With DFT (r2SCAN), we obtain for SrMg5 (Pmma, no. 51) a density of 2.06 g/cm³, an energy above competing phases of 89 meV/atom, a cohesive energy of 1.71 eV/atom and a states at Fermi level of 0.48 per eV per atom.
Calculations on Fe2Co2Al (I4/mmm) with DFT (r2SCAN) yield a net moment of 1.62 μB per atom.
With hybrid DFT (HSE06), we obtain for GaAl3N4 (Pm, no. 6) a complexity factor of the electrons in HSE06 of 1, an electron mass in HSE06, in the lightest direction of 0.29 mₑ, an electron mass in HSE06, in the heaviest direction of 0.30 mₑ, a least vertical distance from the electrons' band to the next, near its edge, in HSE06 of 1.82 eV, an assured complexity factor of the electrons in HSE06 of 1 and an assured density-of-states mass of the electrons in HSE06 of 0.29 mₑ.
With hybrid DFT (HSE06), we obtain for barite (BaSO4) a theoretical least direct gap of 8.13 eV, a theoretical band gap with spin-orbit coupling of 8.06 eV, a density of 4.39 g/cm³ and an energy above competing phases of -153 meV/atom. In experiments on it, the density is 4.48 g/cm³ (298 K).
With DFT (r2SCAN), we obtain for Hf3SnO8 (I-42m, no. 121) a net moment of 0.00 μB per atom.
With hybrid DFT (HSE06), we obtain for Sr5Ge2N6 (C2/c) a theoretical band gap of 2.51 eV.
Calculations on chalcopyrite CuGaTe2 (I-42d, no. 122) with HSE06 with spin-orbit coupling where it matters, averaged at 300 K, over all directions yield a mean hole mass in HSE06 of 0.38 mₑ. In the lab, CuGaTe2 (I-42d) shows a hole mass of 0.65 m_e (powder, doped, 300 K, density-of-states mass from measured Seebeck and Hall data).
Calculations on CaHg16Cd15O32 (C2/m) with r2SCANh yield a theoretical band gap with spin-orbit coupling of 1.91 eV, a density of 8.75 g/cm³ and an energy above competing phases of 0 meV/atom.
With DFT (r2SCAN), we obtain for Mg8In7WF40 (C2) (remark: the magnetic order is undecided) a net moment of 0.05 μB per atom.
Calculations on AgAlP2S6 (C2, no. 5) with the study of doping limits (r2SCAN+rVV10, against HSE06's band edges) yield a n-type doping limit below the conduction-band bottom of 1.55 eV and a p-type doping limit above the valence-band top of 0.12 eV.
Calculations on the (213) surface plane of NiZnAl4 (I4_1/amd, no. 141) (NSP calculation) with DFT (r2SCAN) yield a surface energy of 1.41 J/m².
Calculations on Pt5ZnAl2 (Cmmm) with DFT (r2SCAN) yield a density of 15.71 g/cm³, an energy above competing phases of 4 meV/atom, a cohesive energy of 5.45 eV/atom and a states at Fermi level of 0.14 per eV per atom.